Within rVV10, an isolated sheet of TaMo$_{2}$S$_{6}$ (#8) (1 layer) is found to have a calculated band gap E$_{g}$ of 0.00 eV.
Within PBEsol+DMFT, a substitutional Sb impurity at the Bi site (SbBi) in CoBiAsO$_{5}$ (#2) (1 in 4) is found to have a largest long-lived d-shell local moment in the paramagnetic state of 2.878 μ_B and a max. d-shell μ$_{inst}$ of 2.901 μ_B.
In experiments on IrF3 (R-3c), the formation enthalpy is -1013 kJ/mol for Ir2F6 (0 K). IrF$_{3}$ (#167) was studied in HSE06 (remark: doubtful: it includes the strain energy of another functional's geometry), where its heat of formation equals -1.50 eV per atom.
A sheet of ZnS2C2O6F6 (R-3) (2 layers) was studied in HSE06+D3, where its calculated band gap E$_{g}$ equals 8.13 eV.
The neutral vanadium self-interstitial in VW$_{2}$TaS$_{8}$ (#156) (36-atom cell) was studied in r²SCAN+D3(BJ), where its N(E) within ~0.4 eV of E$_{F}$ equals 0.392 states/eV per atom, its DOS spin polarization near E$_{F}$ equals -2.04 %, its net μ$_{spin}$ per cell equals 7.934 μ_B and its highest spin magnetic moment among all atomic sites equals 2.774 μ_B.
Within HSE06, Mo substituting for Nb in NbRu2Pt (P4/mmm) (1 in 8) is found to have a substitutional energy of 1.21 eV.
The (110) surface of Cu4As (I4/m) (4.1 Å film) was studied in HSE06, where its calculated band gap E$_{g}$ equals 0.00 eV.
A thin (100)-oriented layer of NbPt$_{6}$Ni$_{2}$ (about 11 Å thick (on the ordered crystal's own axes), with Au for the outermost Pt) was studied in PBEsol, where its N(E) within ~0.2 eV of E$_{F}$ equals 0.852 states/eV per atom.
Within v2-sregTM, the (110) surface of Pd$_{4}$NiIn$_{5}$ (#123) (9.1 Å film) is found to have a N(E) within ~0.2 eV of E$_{F}$ of 0.408 states/eV per atom.
Within HSE06, the (110) surface of RuPtNi$_{3}$Al$_{5}$ (#99) (6.3 Å film) is found to have a vacuum work function of 4.84 eV.
Within TM, the (11$\bar{2}$0) surface of AlB2-type BaGa$_{2}$ (#191) (13.1 Å film) (remark: doubtful: it includes the strain energy of another functional's geometry) is found to have a specific surface energy of 0.97 J m-2.
The (100) surface of NpIr$_{2}$Si$_{2}$ (#129) (8.2 Å film) was studied in PBEsol (remark: not the ground state), where its vacuum work function equals 4.36 eV.
Within PBEsol, the (11$\bar{2}$0) surface of Ta$_{2}$CN (#187) (6.0 Å film) is found to have a specific surface energy of 3.18 J m-2.
Within HSE06, FeNi$_{5}$B$_{6}$ (#38) is found to have a N(E) within ~0.4 eV of E$_{F}$ of 0.187 states/eV per atom, a DOS spin polarization near E$_{F}$ of 6.84 % and a highest spin magnetic moment among all atomic sites of 2.292 μ_B.
Hf$_{2}$Ti$_{7}$MnNb$_{2}$N$_{12}$ (#74) (far pair) was studied in r²SCAN+rVV10 (remark: doubtful: it includes the strain energy of another functional's geometry), where its pair binding energy (negative = bound) equals 0.012 eV.
Within r2SCAN, the (110) surface of Ca$_{3}$SnSe$_{4}$ (#123) (11.8 Å film) is found to have a calculated band gap E$_{g}$ of 1.75 eV.
A substitutional Cu impurity at the Ni site (CuNi) in MnNi$_{2}$Al$_{4}$ (#166) (1 in 8) was studied in PBEsol, where its unit-cell parameter a equals 4.043 Å, its lattice parameter c equals 19.57 Å, its mean dopant-site bond length (CN = 11) equals 2.590 Å and its change in cell volume per atom equals 0.438 %.
Within PET-OMat-S (machine-learned potential), Ir substituting for Ca in K2NiF4-type Ca2SiO4 (I4/mmm) (1 in 10) is found to have a substitutional energy of 8.89 eV.
LiMgRh2Zn2 (P1) was studied in HSE06, where its calculated band gap E$_{g}$ equals 0.00 eV.
Within PBEsol, a substitutional P impurity at the S site (PS) (site 2 of 4) in a sheet of TaMo$_{3}$S$_{4}$Se$_{4}$ (1 in 12) (remark: doubtful) is found to have a vacuum work function of 5.46 eV.
Within MS1, As substituting for Si (4-fold site) in ThRuSi3 (I4mm) (1 in 15) is found to have a N(E) within ~0.4 eV of E$_{F}$ of 0.377 states/eV per atom.
The (010) surface of Ag$_{4}$Al$_{3}$ (#8) (4.4 Å film) was studied in PBEsol, where its calculated band gap E$_{g}$ equals 0.00 eV.
Cd substituting for Si in Ta2Si (I4/mcm) (1 in 8) was studied in r²SCAN-L (remark: doubtful: it includes the strain energy of another functional's geometry), where its substitutional energy equals 3.62 eV.
Within r2SCAN, a substitutional Pb impurity at the W site (PbW) in WB (#15) (1 in 14) is found to have a N(E) within ~0.4 eV of E$_{F}$ of 0.385 states/eV per atom.
LiCaUF₈ (lithium calcium uranium fluoride) (I-4, tetragonal) was studied in PBEsol+U+D3(BJ)-ATM, where its highest spin magnetic moment among all atomic sites equals 0.863 μ_B.
Within HSE12s, the (110) surface of FeAs$_{4}$ (#12) (10.5 Å film) is found to have a calculated band gap E$_{g}$ of 0.31 eV.
Within HSE06, the (110) surface of Rb$_{2}$Cd$_{2}$SSe$_{2}$ (#12) (4.1 Å film) is found to have a mean nearest-neighbour distance of 2.661 Å, a separation of the film's two opposite outermost atomic planes of 2.804 Å and a shortest interatomic contact of 2.363 Å.
Within HSE06, the (10-10) surface of Hf2PdP2 (P63/mmc) (13.5 Å film) is found to have a N(E) within ~0.2 eV of E$_{F}$ of 0.252 states/eV per atom.
A substitutional Sn impurity at the Mg site (SnMg) in chalcopyrite MgSiP$_{2}$ (#122) (1 in 10) was studied in r2SCAN, where its substitutional energy equals 3.02 eV.
Within PBEsol, the (010) surface of SrLaO4 (Cm) (10.1 Å film) is found to have a vacuum work function of 4.26 eV.
Within HSE06, the (100) surface of Ti8Si (I4/mmm) (8.6 Å film) is found to have a N(E) within ~0.2 eV of E$_{F}$ of 0.713 states/eV per atom.
A neutral P-on-C antisite (site 2 of 2) in Ti5C3P2 (R-3m) (40-atom cell) was studied in HSE06, where its N(E) within ~0.4 eV of E$_{F}$ equals 0.310 states/eV per atom.